Simulation summary

According to r2SCAN+U, LaBi3Ni4O12 [P1] has a ρ of 8.38 g/cc and an E_hull (compound itself excluded from the hull) of 36 meV/atom. According to the study of adsorption in BEEF-vdW (on RPBE's structures), a (10-11)-oriented surface of Ti3Nb3Sn2 intermetallic [#155] has a σ_BEEF-vdW(ΔE_ads(H)) of 0.07 eV, a BEEF-vdW ensemble spread in ΔE_ads(OH) of 0.24 eV and a BEEF-vdW ensemble uncertainty in the adsorption energy difference between H and OH of 0.19 eV. At the r²SCAN level, LaMo2SbO9 [C2/c] shows a K_0 of 42 GPa. At the HSE06 level, Ca15PbBi32O64 [C2/m] shows a calculated band gap of 2.39 eV. At the r2SCAN+rVV10 level, potassium neodymium niobium oxide (KNd2NbO6) [#12] shows a ΔE_f of -3.29 eV atom⁻¹. According to r2SCAN+U, Sr8Mn3N8 [C2/m] has a ΔE_f of -0.70 eV atom⁻¹. At the the study of a defect in HSE06 (with r2SCAN+rVV10's lattice and size correction) level, the N_Se defect in Ag2CdSSe3Si [#8] shows a HSE06 defect acceptor level above the VBM of 0.24 eV and a depth of the deepest CTL from the closest band edge (HSE06 hybrid functional) of 0.24 eV. According to r²SCAN, copper beryllium gallium sulfide (CuBe2GaS4) [#121] has a ρ of 3.53 g/cc, an E_hull (compound itself excluded from the hull) of 27 meV/atom and a cohesive energy E_c of 4.21 eV atom⁻¹. According to the study of a defect (r2SCAN, against HSE06's band edges, with one trapped carrier's self-interaction removed), Pb on Ge's site in CaGeO3 wollastonite [P-1] has an E_form (mid-gap Fermi level, growth conditions favoring the defect) of 1.81 eV. According to r²SCAN, MgGa2GeN4 [Pmn21] has a K_0 of 180 GPa. At the PBEsol level, calcium chromium fluoride (CaCrF4) [#140] shows a magnetic moment of 0.00 μB per atom. According to the study of doping limits (r2SCAN, against HSE06's band edges), BCaGaO4 [#37] has an E_pin(p-type) − E_VBM of 1.25 eV. At the r²SCAN level, the (105) surface of ScSi2 [I41/amd] shows a surface energy of 0.50 J m-2. At the the study of a defect (r2SCAN+rVV10, against HSE06's band edges) level, interstitial Mg in PbS3 [P21/m] shows an E_form (mid-gap Fermi level, growth conditions favoring the defect) of 1.25 eV and a ΔE_f of the interstitial (E_F at mid-gap, μ of the pure element) of -2.16 eV. At the r²SCAN level, Sr6Mg23 intermetallic [#225] shows a volume per atom of 28.5 Å^3/atom. In experiments on it, the volume is 28.60 Å³/atom (diffraction). According to r²SCAN, strontium zinc arsenide (SrZn2As2) [#164] has a ρ of 5.47 g/cc, an E_hull (compound itself excluded from the hull) of -91 meV/atom and a cohesive energy E_c of 2.91 eV atom⁻¹. According to r2SCAN+U, CaCu2V2O8 [P21/c] has a site magnetic moment (max.) of 0.65 μB, a saturation magnetisation μ_0M_s of 0.00 T and an energy of the lowest non-ferromagnetic order relative to the ferromagnetic state of -3 meV per magnetic atom. According to optB86b-vdW, lithium zirconium telluride (LiZr3Te6) [#164] has a magnetic moment of 0.00 μB per atom. According to HSE06, β-zinc tetraborate has a calculated band gap of 7.73 eV. According to PBEsol, a (010)-oriented surface of Ta4Ni9Cu3 intermetallic [#25] (no spin) has a surface energy of 2.79 J m-2. According to r²SCAN, Y11OsF36 [P1] has a calculated band gap of 2.26 eV. At the r²SCAN level, quartz (silica) [#154] shows an ε_∞ of 2.38, a lowest zone-center optical phonon frequency of 129 1/cm and a highest zone-centre phonon wavenumber with the longitudinal-optical (LO) correction of 1243 1/cm. In experiments on SiO2 (P3221), the electronic permittivity is 2.4 (α-quartz). According to r²SCAN, a (111)-oriented surface of strontium yttrium chloride (SrYCl5) [#15] has a surface energy of 0.26 J m-2. At the r2SCANh level, Lu3O7Sb [#63] shows a calculated lowest direct bandgap of 4.79 eV, a calculated fundamental gap including spin–orbit effects of 4.49 eV, a ρ of 9.12 g/cc and an E_hull (compound itself excluded from the hull) of -30 meV/atom. At the r2SCAN+rVV10 level, cobalt technetium telluride (Co2TcTe4) [#12] shows a site magnetic moment (max.) of 1.57 μB, a saturation magnetisation μ_0M_s of 0.00 T, a magnitude of the spin polarisation of the Fermi-level density of states of 0.00 % and an energy of the lowest non-ferromagnetic order relative to the ferromagnetic state of -65 meV per magnetic atom. According to RPBE, a (10-11)-oriented surface of BaAu2 intermetallic [#191] has a RPBE adsorption energy of N of 2.26 eV. At the r²SCAN level, Cr2LaMo2O12Sr3 [#6] shows a site magnetic moment (max.) of 2.21 μB, a saturation magnetisation μ_0M_s of 0.15 T, a magnitude of the spin polarisation of the Fermi-level density of states of 100 % and an energy of the lowest non-ferromagnetic order relative to the ferromagnetic state of 52 meV per magnetic atom. At the r2SCAN, from the Fermi surface level, manganese cobalt silicide (Mn2Co3Si) [#164] shows a mean plasma energy ħω_p of 3.58 eV. At the r²SCAN level, the (112) surface of Ca5Sn2 [Cccm] shows a WF of 3.12 eV. At the r2SCANh level, Y8HfTi3Sn4O28 [P2/m] shows a calculated fundamental gap including spin–orbit effects of 4.34 eV, a ρ of 6.00 g/cc and an E_hull (compound itself excluded from the hull) of 13 meV/atom. According to r²SCAN, manganese indium molybdenum oxide (MnIn17Mo3O36) [#1] has a ρ of 6.85 g/cc, an E_hull (compound itself excluded from the hull) of 37 meV/atom and a cohesive energy E_c of 4.75 eV atom⁻¹. At the r²SCAN level, Ba3Ir4In4 intermetallic [#217] shows a ΔE_f of -0.43 eV atom⁻¹.